Computed values

r2SCAN run on CdSbS2Br (space group C2/m) finished: energy of formation = -0.69 eV per atom
MS-PBEl run on InIr2Y2 (space group No. 71), +3% (100) biaxial strain, out-of-plane dimension fixed finished: density of states within about 0.2 eV of the Fermi level = 0.736 states/eV per atom, energy relative to the unstrained cell = 27.41 meV/atom, mean in-plane stress, positive in tension = 6.366 GPa
r2SCAN run on Nb3S7SeSn (space group No. 156) (remark: doubtful: it includes the strain energy of another functional's geometry) finished: energy of formation = -0.91 eV per atom
SevenNet-0 (machine-learned potential) run on As2CrZr (space group No. 164) finished: volume = 18.9 Å³ per atom
AM05 run on Al3RuTi2 (space group No. 156) finished: density of states within about 0.2 eV of the Fermi level = 0.954 states/eV per atom
PBEsol run on K2TeSe3 (space group Cc) finished: density = 3.682 g/cm³, mean distance to the nearest neighbour = 2.775 Å, lattice constant a = 7.859 Å, lattice constant b = 13.72 Å, lattice constant c = 7.766 Å, β of the conventional cell = 107.5 °
HSE12s run on NiAs-type magnesium telluride (space group No. 194) finished: theoretical band gap = 1.42 eV [experimental value: MgTe (F-43m): band gap 3.6 eV]
LAK run on AlBGa2N3Sb (space group No. 6), using the Ga2BAlN3As cell parameters finished: density of states within about 0.2 eV of the Fermi level = 0.037 states/eV per atom
r2SCAN+rVV10 run on BiCoSe (space group No. 31), using the CoBiTe cell parameters finished: theoretical band gap = 0.00 eV
PBEsol run on CdO8Sn3Zn (space group No. 8), +1% [010] uniaxial strain (remark: doubtful) finished: static permittivity = 11.9
PBEsol run on C6TiV2Zr3 (space group No. 156) finished: energy of formation = -0.70 eV per atom
HSE06 run on A15 Cr3Pt finished: theoretical band gap = 0.00 eV